Ga3As2Sb in I-4m2 was studied in r2SCAN, where its atomic volume equals 24.7 Å^3/atom. CoPt2NiSi2 in R3m was studied in r2SCAN, where its atomic volume equals 13.7 Å^3/atom. Within PBEsol, InScN2 in Pna21 is found to have an atomic volume of 14.8 Å^3/atom. Within BLYP, cubic HfO2 in Fm-3m is found to have an atomic volume of 11.3 Å^3/atom. As measured, HfO2 (Fm-3m) has a volume of 11.15 Å³/atom (diffraction).